Formula & Symmetry & Method & Result & measured \\
\hline
PbLa3BiO4(SO4)S2 & Cc & r²SCAN & magnetic moment 0.0 μB per atom & - \\
intermetallic NaAuSn & Pnma, no. 62 & r²SCAN & volume 23 Å³ per atom & volume 22.83 Å³/atom (diffraction) \\
Ga$_2$SrSb$_2$O$_7$ & R32, no. 155 & r²SCAN & calculated band gap 3.6 eV & - \\
HfTiN$_2$ (hafnium titanium nitride) & R-3m, no. 166 & GGA-PBEsol & logarithmic mean energy of the phonons that couple 29.9 meV; London penetration depth without defects 35 nm; coherence length without defects 77 nm; spread of the superconducting gap over the Fermi surface 49 %; product of λ and the phonons' mean square energy 1085 meV² & - \\